First-principles data

CaV2As2O10 (space group Fdd2, orthorhombic) was studied in PBE+U, where its unit-cell parameter a equals 11.92 angstrom, its b lattice parameter equals 16.88 angstrom and its length of lattice vector c equals 7.500 angstrom.

Within r²SCAN, In4GaAlN6 (space group Cm, monoclinic) (uniaxial strain ∥ [100]: -2.4%) is found to have a unit-cell parameter a of 5.766 angstrom, a b lattice parameter of 10.35 angstrom, a length of lattice vector c of 5.512 angstrom, a calculated density of 6.462 g/cm^3, a mean NN distance of 1.990 angstrom and a shortest Ga nearest-neighbour distance of 1.943 angstrom.

HfZr3O8 (space group Pmmm, orthorhombic) was studied in GGA-PBE, where its unit-cell parameter a equals 3.606 angstrom, its b lattice parameter equals 5.100 angstrom, its length of lattice vector c equals 7.213 angstrom, its calculated density equals 7.261 g/cm^3, its mean NN distance equals 2.207 angstrom and its shortest O nearest-neighbour distance equals 2.205 angstrom.

Within PBE+U, SrTlMnO4 (space group P212121, orthorhombic) is found to have a unit-cell parameter a of 5.906 angstrom, a b lattice parameter of 7.653 angstrom and a length of lattice vector c of 10.09 angstrom.

Within r²SCAN+rVV10, Pb2Si4CGe5 (space group P3m1, trigonal) (at 1.5 GPa) is found to have a unit-cell parameter a of 3.424 angstrom, a length of lattice vector c of 24.80 angstrom, a calculated density of 5.947 g/cm^3, a mean NN distance of 2.362 angstrom, a shortest Pb nearest-neighbour distance of 2.454 angstrom and a maximum distance from Pb to its first-shell neighbors of 3.424 angstrom.

Within GGA-PBE, NdMnB4 (space group Pbam, orthorhombic) is found to have a unit-cell parameter a of 6.017 angstrom, a b lattice parameter of 11.65 angstrom and a length of lattice vector c of 3.504 angstrom.

SnCO4 (space group P4/nbm) was studied in GGA-PBE, where its unit-cell parameter a equals 5.118 angstrom, its length of lattice vector c equals 4.033 angstrom, its calculated density equals 6.120 g/cm^3 and its mean NN distance equals 1.559 angstrom.

WMoO6 (space group Imma) (at 3 GPa) was studied in r²SCAN, where its unit-cell parameter a equals 7.461 angstrom, its b lattice parameter equals 7.461 angstrom, its length of lattice vector c equals 7.924 angstrom, its calculated density equals 5.659 g/cm^3, its mean NN distance equals 1.809 angstrom and its shortest Mo nearest-neighbour distance equals 1.722 angstrom.

CoNi7Si4 (space group P-3m1, trigonal) (at 5 GPa) was studied in GGA-PBE, where its unit-cell parameter a equals 3.877 angstrom, its length of lattice vector c equals 9.873 angstrom, its calculated density equals 7.521 g/cm^3, its mean NN distance equals 2.316 angstrom, its shortest Co nearest-neighbour distance equals 2.473 angstrom and its maximum distance from Co to its first-shell neighbors equals 2.586 angstrom.

Within r²SCAN, LaSb2As3 (space group P-6m2, hexagonal) is found to have a unit-cell parameter a of 4.140 angstrom, a length of lattice vector c of 10.69 angstrom, a calculated density of 6.351 g/cm^3, a mean NN distance of 2.946 angstrom, a shortest As nearest-neighbour distance of 2.908 angstrom and a maximum distance from As to its first-shell neighbors of 3.075 angstrom.

Within GGA-PBEsol, CdZnSe2 (space group Cm, monoclinic) ((001)-plane biaxial strain: -1.6%) is found to have a unit-cell parameter a of 15.06 angstrom, a b lattice parameter of 4.062 angstrom, a length of lattice vector c of 7.261 angstrom, a calculated density of 5.615 g/cm^3, a mean NN distance of 2.483 angstrom and a shortest Se nearest-neighbour distance of 2.430 angstrom.

Within r²SCAN, Si2CGe (space group P-4m2, tetragonal) is found to have a unit-cell parameter a of 3.456 angstrom, a length of lattice vector c of 5.050 angstrom, a calculated density of 3.877 g/cm^3 and a mean NN distance of 2.075 angstrom.

MgCdSn2O6 (space group R3, rhombohedral) was studied in GGA-PBE, where its unit-cell parameter a equals 5.455 angstrom, its length of lattice vector c equals 14.65 angstrom, its calculated density equals 6.205 g/cm^3, its mean NN distance equals 2.094 angstrom, its shortest Mg nearest-neighbour distance equals 2.105 angstrom and its maximum distance from Mg to its first-shell neighbors equals 2.233 angstrom.

Within GGA-PBEsol, lithium indate (LiInO2) (space group I41/amd, tetragonal) is found to have a unit-cell parameter a of 4.334 angstrom, a length of lattice vector c of 9.285 angstrom, a calculated density of 5.856 g/cm^3, a mean NN distance of 2.172 angstrom, a shortest O nearest-neighbour distance of 2.172 angstrom and a maximum distance from O to its first-shell neighbors of 2.177 angstrom. Experimentally, it has a = 4.312, c = 9.342 Å (single crystal, diffraction).

Cs2PbSnI6 (space group P4/m, tetragonal) (at 6 GPa) was studied in LDA, where its unit-cell parameter a equals 7.826 angstrom, its length of lattice vector c equals 5.974 angstrom, its calculated density equals 6.141 g/cm^3, its mean NN distance equals 3.035 angstrom, its shortest I nearest-neighbour distance equals 2.876 angstrom and its maximum distance from I to its first-shell neighbors equals 2.987 angstrom.

Within GGA-PBEsol, Ag6GaSn (space group Pmm2, orthorhombic) is found to have a unit-cell parameter a of 4.683 angstrom, a b lattice parameter of 5.850 angstrom, a length of lattice vector c of 5.046 angstrom, a calculated density of 10.04 g/cm^3, a mean NN distance of 2.861 angstrom and a shortest Sn nearest-neighbour distance of 2.903 angstrom.

Ba2H3NO6 (space group P-62m, hexagonal) was studied in GGA-PBE, where its unit-cell parameter a equals 7.028 angstrom, its length of lattice vector c equals 3.831 angstrom, its calculated density equals 3.929 g/cm^3 and its mean NN distance equals 1.380 angstrom. Experiment gives it a = 6.907, c = 3.803 Å (single crystal, single-crystal X-ray diffraction).

boron monophosphide (BP) (space group P63/mmc, hexagonal) (uniaxial strain ∥ [1-100]: -0.5%) was studied in rev-vdW-DF2, where its unit-cell parameter a equals 3.199 angstrom, its length of lattice vector c equals 7.100 angstrom, its calculated density equals 2.198 g/cm^3, its mean NN distance equals 1.847 angstrom, its shortest P nearest-neighbour distance equals 1.847 angstrom and its maximum distance from P to its first-shell neighbors equals 1.851 angstrom. When unstrained BP (sphalerite, F-43m) is measured, the density is 2.97 g/cm³ (theoretical (X-ray) density).

Within GGA-PBE, Ti3CoPd2Ge3 (space group Amm2) (+2% uniaxial strain along [001]) is found to have a unit-cell parameter a of 3.690 angstrom, a b lattice parameter of 11.43 angstrom, a length of lattice vector c of 6.509 angstrom, a calculated density of 7.659 g/cm^3, a mean NN distance of 2.503 angstrom and a shortest Ti nearest-neighbour distance of 2.636 angstrom.

Within r²SCAN, Zn2SSe (space group P3m1, trigonal) is found to have a unit-cell parameter a of 3.906 angstrom, a length of lattice vector c of 19.18 angstrom, a calculated density of 4.752 g/cm^3, a mean NN distance of 2.370 angstrom and a shortest Zn–X distance (X any atom) of 2.329 angstrom.

Within GGA-PBE, InGa3N4 (space group Pm) is found to have a unit-cell parameter a of 5.382 angstrom, a b lattice parameter of 3.299 angstrom, a length of lattice vector c of 5.751 angstrom, a calculated density of 6.178 g/cm^3, a mean NN distance of 1.985 angstrom and a β (conventional cell) of 90.09 °.

Within LDA, GeSiS2Se2 (space group C2) is found to have a unit-cell parameter a of 7.781 angstrom, a b lattice parameter of 9.157 angstrom, a length of lattice vector c of 5.432 angstrom, a calculated density of 3.847 g/cm^3, a mean NN distance of 2.196 angstrom and a β (conventional cell) of 133.9 °.

Within GGA-PBE, MoFeCo2P2 (space group P-62m) (+1% uniaxial strain along [0001]) is found to have a unit-cell parameter a of 5.753 angstrom, a length of lattice vector c of 7.292 angstrom, a calculated density of 7.905 g/cm^3, a mean NN distance of 2.242 angstrom, a shortest P nearest-neighbour distance of 2.173 angstrom and a maximum distance from P to its first-shell neighbors of 2.596 angstrom.

Within GGA-PBEsol, Fe7CoNi6 (space group P4/mmm, tetragonal) (uniaxial strain ∥ [001]: +2.4%) is found to have a unit-cell parameter a of 2.442 angstrom, a length of lattice vector c of 25.32 angstrom, a calculated density of 8.815 g/cm^3, a mean NN distance of 2.442 angstrom, a shortest Co nearest-neighbour distance of 2.442 angstrom and a maximum distance from Co to its first-shell neighbors of 2.500 angstrom.

Within GGA-PBE, PdCuSn8 (space group C222, orthorhombic) (remark: doubtful: the k-mesh, or the interpolation on it, may be too coarse) is found to have a unit-cell parameter a of 6.497 angstrom and a b lattice parameter of 11.83 angstrom.

La3Ni4Sn4 (space group Immm, orthorhombic) was studied in GGA-PBE, where its unit-cell parameter a equals 4.346 angstrom, its b lattice parameter equals 4.543 angstrom and its length of lattice vector c equals 25.48 angstrom.

Within r²SCAN+D3(BJ), Al3B5N8 (space group P3m1, trigonal) (at 1 GPa) is found to have a unit-cell parameter a of 2.620 angstrom, a length of lattice vector c of 26.44 angstrom, a calculated density of 2.611 g/cm^3, a mean NN distance of 1.624 angstrom, a shortest Al nearest-neighbour distance of 1.653 angstrom and a maximum distance from Al to its first-shell neighbors of 2.030 angstrom.

Within GGA-PBE, δ-molybdenum mononitride (space group P63mc, hexagonal) ((0001)-plane biaxial strain: -1%) is found to have a unit-cell parameter a of 5.696 angstrom, a length of lattice vector c of 5.694 angstrom, a calculated density of 9.131 g/cm^3, a mean NN distance of 2.144 angstrom, a shortest Mo nearest-neighbour distance of 2.127 angstrom and a maximum distance from Mo to its first-shell neighbors of 2.223 angstrom. Experiment gives unstrained MoN (hexagonal) a density of 9.18 g/cm³ (theoretical (full) density). Experiment gives unstrained MoN (hexagonal, P63mc) a = 5.725, c = 5.608 Å (superstructure cell with doubled axes).

Within GGA-PBE, Co5Cu (space group P-3m1) is found to have a unit-cell parameter a of 2.493 angstrom, a length of lattice vector c of 12.32 angstrom, a calculated density of 8.966 g/cm^3, a mean NN distance of 2.468 angstrom, a shortest Cu nearest-neighbour distance of 2.493 angstrom and a maximum distance from Cu to its first-shell neighbors of 2.575 angstrom.

Ga2TeS (space group P4/mmm) (at 1 GPa) was studied in GGA-PBEsol, where its unit-cell parameter a equals 3.900 angstrom, its length of lattice vector c equals 5.503 angstrom, its calculated density equals 5.934 g/cm^3, its mean NN distance equals 2.752 angstrom, its shortest Ga nearest-neighbour distance equals 2.752 angstrom and its maximum distance from Ga to its first-shell neighbors equals 2.758 angstrom.

Within GGA-PBE, LuV4Si2 (space group P42/mnm, tetragonal) is found to have a unit-cell parameter a of 8.129 angstrom and a length of lattice vector c of 3.309 angstrom.

Within LDA, CdZnSSe (space group P3m1, trigonal) ((0001)-plane biaxial strain: -0.75%) is found to have a unit-cell parameter a of 3.924 angstrom, a length of lattice vector c of 6.677 angstrom, a calculated density of 5.386 g/cm^3, a mean NN distance of 2.397 angstrom, a shortest Zn nearest-neighbour distance of 2.360 angstrom and a maximum distance from Zn to its first-shell neighbors of 2.400 angstrom.